## BeMn3Te4 (P3m1), on the lattice of BeCd3Te4
r²SCAN results
remark: without LO-TO splitting
highest-frequency Γ mode without LO–TO splitting: 419 1/cm

## YOF (P4/nmm, no. 129)
PBEsol results
atomic volume: 11 A^3/atom
lab value: YOF (R-3m): volume = 13.10 Å³/atom (diffraction)

## ordered Ga2.5Al0.5NP2 (P3m1, no. 156), on the lattice of Ga5AlN2As4
PBEsol results
remark: without LO-TO splitting
highest-frequency Γ mode without LO–TO splitting: 569 1/cm

## Mg2SiTe3Se (Cm, no. 8)
r²SCAN results
atomic volume: 33 A^3/atom